Calculated properties

Task: estimate the r2SCAN result for orthorhombic Au2Cr (space group Pnma, orthorhombic).
Answer: largest local moment 3.72 μB, saturation magnetic polarisation Js 0.00 T, abs(P(EF)) 0.0 % and lowest energy among non-FM spin configurations, referenced to FM -212 meV per magnetic atom

Task: estimate the r2SCAN result for rutile GeO2 (space group P42/mnm).
Answer: optical dielectric constant calculated with r2SCAN 3.99
In the lab, GeO2 (P42/mnm) shows an electronic permittivity of 4.4 (along c).

Q: What does r2SCAN give for cubic Be20Co2Mo (space group Fd-3m, cubic)?
A: The bulk modulus is 150 GPa.

Task: estimate the HSE06 result for cubic thallium monofluoride (TlF) (space group P-43m, cubic).
Answer: theoretical bandgap 3.2 eV